Computed values

Within r²SCAN, v<sub>Fe</sub><sup>0</sup> in cubic HfFe<sub>4</sub>Pd (F-43m) (supercell size: 24 atoms, reference: pure elements) is found to have a defect formation energy of 1.72 eV.
Within r²SCAN-L, La<sub>Nb</sub> in hexagonal Nb<sub>3</sub>S<sub>4</sub> (P6<sub>3</sub>/m) (1 of 12 replaced) is found to have a D(E) averaged from about 0.4 eV below to about 0.4 eV above E<sub>F</sub> of 0.376 states/eV per atom.
Zn3CoTe4O12 (P-1) was studied in N12, where its largest on-site spin moment equals 2.481 Bohr magnetons and its E<sub>mix</sub> (ref. CoTeO<sub>3</sub> and ZnTeO<sub>3</sub>, both Pnma) equals 1.481 meV per atom.
Within MN15-L, Y substituting for Ag in L12 Pt3Ag (Pm-3m) (12.5% Y) is found to have a D(E) averaged from about 0.4 eV below to about 0.4 eV above E<sub>F</sub> of 0.804 states/eV per atom.
the monoclinic Pb<sub>4</sub>AsI<sub>5</sub> (010) surface (C2/m) (8.9-Å-thick slab) was studied in HSE, where its theoretical bandgap equals 1.93 eV.
Within GGA-PBEsol, the tetragonal BaCa (100) surface (P4/nmm) (7.0-Å-thick slab) is found to have a specific surface energy of 0.44 J m-2.
MnCo2Fe3 (P-3m1) was studied in rSCAN, where its D(E) averaged from about 0.4 eV below to about 0.4 eV above E<sub>F</sub> equals 0.572 states/eV per atom, its near-E<sub>F</sub> spin polarization equals -55.63 % and its largest on-site spin moment equals 3.143 Bohr magnetons.
Within r²SCAN, Sb<sub>Al</sub> in Nb<sub>2</sub>AlC MAX phase (P6<sub>3</sub>/mmc) (1 of 8 replaced) is found to have a lattice constant a of 3.123 angstrom, a c lattice constant of 13.92 angstrom, a mean dopant–neighbour distance over the 12 closest atoms of 3.009 angstrom and a volume change per atom of 0.969 %.
Within HSE, Ba2Pt2Al (R-3m) is found to have a D(E) averaged from about 0.2 eV below to about 0.2 eV above E<sub>F</sub> of 0.587 states/eV per atom.
Bi<sub>Ag</sub><sup>0</sup> (site 2 of 3) in tetragonal Ba<sub>2</sub>Ag<sub>4</sub>Sn<sub>3</sub>Bi (P-4m2) (30-atom simulation cell) was studied in HSE, where its D(E) averaged from about 0.4 eV below to about 0.4 eV above E<sub>F</sub> equals 0.353 states/eV per atom.
Within r²SCAN+SOC, the tetragonal Hf<sub>2</sub>MoPd (110) surface (P4/mmm) (9.3-Å-thick slab) is found to have a D(E) averaged from about 0.2 eV below to about 0.2 eV above E<sub>F</sub> of 0.965 states/eV per atom.
Within TASK, a neutral Sb vacancy in Ni3Sb (I4/mmm) (32-atom cell) is found to have a D(E) averaged from about 0.4 eV below to about 0.4 eV above E<sub>F</sub> of 1.066 states/eV per atom.
Within r²SCAN+rVV10, Ti<sub>Cr</sub><sup>0</sup> in rhombohedral Ti<sub>2</sub>Cr<sub>2</sub>C<sub>3</sub>N (R-3m) (32-atom simulation cell) is found to have a D(E) averaged from about 0.4 eV below to about 0.4 eV above E<sub>F</sub> of 0.456 states/eV per atom.
A neutral Pt-on-Co antisite (site 1 of 2) in IrCo6Pt (P-6m2) (24-atom cell, from the pure elements) was studied in SevenNet-l3i5 (machine-learned potential), where its defect formation energy equals 0.07 eV.
In the lab, undoped Cu2HgSnS4 (I-42m) shows a band gap of 0.9 eV (powder, diffuse reflectance). Within HISS, Ge<sub>Hg</sub> in stannite Cu<sub>2</sub>HgSnS<sub>4</sub> (1 of 4 replaced) is found to have a theoretical largest energy gap near the Fermi level of 0.896 eV and a theoretical energy gap between occupied and unoccupied states of 0.896 eV.
Within HSE03, the hexagonal VNiGa (11-20) surface (P-6m2) (10.1-Å-thick slab) is found to have a D(E) averaged from about 0.2 eV below to about 0.2 eV above E<sub>F</sub> of 0.756 states/eV per atom.
Within GGA-PBEsol, v<sub>Ge</sub><sup>0</sup> in monoclinic In<sub>2</sub>SnGeTe<sub>4</sub> (P2/m) (32-atom simulation cell) is found to have a D(E) averaged from about 0.4 eV below to about 0.4 eV above E<sub>F</sub> of 0.408 states/eV per atom.
Within vdW-DF2, tetragonal Sr<sub>6</sub>CSeCl<sub>6</sub> (P4/mmm) is found to have a theoretical energy gap between occupied and unoccupied states of 0.000 eV.
the cubic Zr (110) surface (Fm-3m) (11.0-Å-thick slab) was studied in HISS, where its D(E) averaged from about 0.2 eV below to about 0.2 eV above E<sub>F</sub> equals 0.958 states/eV per atom.
Within GGA-PBEsol, H<sub>i</sub><sup>0</sup> in tetragonal MgIr<sub>2</sub>In (P4/mmm) (32-atom simulation cell) is found to have a D(E) averaged from about 0.4 eV below to about 0.4 eV above E<sub>F</sub> of 0.311 states/eV per atom.
Within PET-OMAD-S (machine-learned potential), the orthorhombic HgSe (001) surface (Pmmn) (19.2-Å-thick slab) is found to have a specific surface energy of 0.29 J m-2.
A neutral Cd vacancy (site 1 of 2) in PbCd2Hg2Se5 (P1) (30-atom cell, from the pure elements) was studied in GGA-PBEsol, where its defect formation energy equals 2.46 eV.
Within r²SCAN+D3(BJ), a neutral C interstitial in LaPt2ZnSi (P4/nmm) (30-atom cell, from the pure elements) (remark: doubtful: it includes the strain energy of another functional's geometry) is found to have a defect formation energy of 1.30 eV.
Within optB88-vdW, the (110) surface of Pd2Au8Ag (C2/m) (7.8 Å film) is found to have a D(E) averaged from about 0.2 eV below to about 0.2 eV above E<sub>F</sub> of 0.277 states/eV per atom.
Fe substituting for Pd in SrZrPdTe3 (P21/m) (1 in 4) was studied in GAM (remark: doubtful: this method may have relaxed the cell to another structure than the given one), where its energy of substitution equals 1.59 eV.
rhombohedral PtCu<sub>6</sub> (R-3) was studied in PET-OMat-S (machine-learned potential), where its enthalpy of formation equals -0.08 eV per atom.
Within GGA-PBEsol, the tetragonal Y<sub>2</sub>Pd<sub>2</sub>Au (100) surface (P4/mbm) (3.7-Å-thick slab) is found to have a specific surface energy of 1.44 J m-2.
Zn<sub>V</sub> in kagome-staircase Ni<sub>3</sub>V<sub>2</sub>O<sub>8</sub> (1 of 4 replaced) was studied in r²SCAN, where its lattice constant a equals 5.766 angstrom, its lattice parameter b equals 11.33 angstrom, its c lattice constant equals 8.224 angstrom, its mean dopant–neighbour distance over the 4 closest atoms equals 1.956 angstrom and its volume change per atom equals -1.938 %.
Within r²SCAN+D4+SOC, the monoclinic CuIn<sub>2</sub>Sb<sub>2</sub> (001) surface (P2<sub>1</sub>/c) (11.2-Å-thick slab) is found to have a D(E) averaged from about 0.2 eV below to about 0.2 eV above E<sub>F</sub> of 0.339 states/eV per atom.
the InGaAl2O6 (001) surface (C2/c) (10.4 Å thick) was studied in r²SCAN+D3(BJ), where its electron affinity (EA) equals 4.92 eV.
Within r²SCAN, Cu substituting for Mn in Na2MnTiS4 (P2/m) (1 in 4) is found to have a D(E) averaged from about 0.4 eV below to about 0.4 eV above E<sub>F</sub> of 0.242 states/eV per atom, a near-E<sub>F</sub> spin polarization of 23.74 %, a M<sub>tot</sub> per cell of 3.864 Bohr magnetons and a largest on-site spin moment of 4.267 Bohr magnetons.
Pb substituting for Al in Sr2PdZnAl6 (R-3) (1 in 24) was studied in AM05 (remark: doubtful: it includes the strain energy of another functional's geometry), where its energy of substitution equals 0.84 eV.